Rb₅TeCl₃ in #63 was studied in r2SCAN+rVV10, where its volume equals 38.7 Å³/atom.
Within r2SCAN, Ni₂MgY₂ in #127 is found to have a net magnetic moment of 0.00 μB/atom.
Within r2SCAN+rVV10, AuPd₃H₂(100) surface in #65 is found to have a surface energy of 1.35 J/m2.
Pb₅Sr₂O₁₂ in #12 was studied in r2SCAN+rVV10, where its net magnetic moment equals 0.00 μB/atom.
ThNCl in #129 was studied in vdW-DF-cx, where its formation energy equals -2.30 eV/atom.
Within r2SCAN, CoPrSi in #129 is found to have a density of 6.47 g/cm³, an energy above competing phases of -62 meV/atom and a states at Fermi level of 0.31 per eV per atom.
Within r2SCAN+rVV10, half-Heusler BiPdZr is found to have a formation energy of -0.48 eV/atom.
AlCaSiN₃ in #9 was studied in an estimate of Ce³⁺'s light (PBEsol ΔSCF and a learned potential's force constants), where its estimated Stokes shift of Ce³⁺ equals 0.32 eV and its estimated width of each of Ce³⁺'s two emission bands at 300 K equals 232 meV.
Within the study of a defect in DD-RSH-CAM (on r2SCAN's structures), hydrogen in an interstitial position (Hᵢ) in In₂BaO₄ in #11 is found to have a donor level below the conduction-band bottom, by DD-RSH-CAM of 0.37 eV, a defect's acceptor level by DD-RSH-CAM, above the valence-band top of 4.77 eV and a defect's deepest level by DD-RSH-CAM, from the nearer band edge of 0.37 eV.
Within r2SCAN+rVV10, AlLiSi in #216 is found to have a computed band gap of 0.27 eV.
a crystal of SnSe with sodium doping of 10^19.03 per cm³, thermally annealed at 250 °C following 300 °C growth at anion share 1 under hydrogen at 10^−2 bar was studied in our DFT code (r2SCAN) (remark: an upper limit), where its log10 of the compensating charge per cm³ equals 12.
Within r2SCAN, ordered Ba₀.₅Sr₀.₅O in #123 is found to have a volume of 19.4 Å³/atom.
half-Heusler MgCuBi in F-43m was studied in r2SCAN, where its formation energy equals -0.15 eV/atom.
As measured, ZrCu2Zn (Fm-3m) has a volume of 14.75 Å³/atom (diffraction). Within PBE, ZrCu2Zn in Fm-3m is found to have a volume of 15.0 Å³/atom.
VO₄B in #143 was studied in DD-r2SCANH, where its excess of the least direct gap over the band gap by DD-r2SCANH equals 0.51 eV.
Within r2SCAN+rVV10, AgLiI₂ in #166 is found to have a volume of 27.4 Å³/atom.
Within r2SCAN+rVV10, RhLaGe in #59 is found to have a density of 8.06 g/cm³, an energy above competing phases of 42 meV/atom, a cohesive energy of 5.65 eV/atom and a states at Fermi level of 0.63 per eV per atom.
Within VASP (PBEsol), silicon containing 10^20.02 boron atoms per cm³ and grown at 775 °C is found to have a log10 of the holes per cm³ of 20.02 and a supersaturation of 0.184 eV.
A tellurium-on-iodine substitution (TeI) in LaBaI₅ in #11 was studied in r2SCAN+rVV10, against HSE06's band edges, where its defect's deepest level, from the nearer band edge equals 1.06 eV, its defect's donor level, below the conduction-band bottom equals 2.25 eV and its dopant acceptor level above the valence-band top equals 1.06 eV.
Within RPBE, GaAuZr(0001) surface in #187 is found to have an adsorption energy of H by RPBE of -0.50 eV.
NaK₂P in #194 was studied in r2SCAN+rVV10, where its computed band gap equals 0.82 eV.
Within our DFT code (r2SCAN), GaSe, doped with 10^16.3 cm⁻³ Cd, grown at 575 °C with anion share 0.7 is found to have a log10 of the holes per cm³ of 16.19, an acceptor level of 0.124 eV and a supersaturation of -0.268 eV.
LuMoRu2 in Fm-3m was studied in r2SCAN+rVV10, where its computed band gap equals 0.00 eV.
Within r2SCAN, TbZrNi2Sb2 in R3m (remark: 4f moments left out) is found to have a net magnetic moment of 0.00 μB/atom.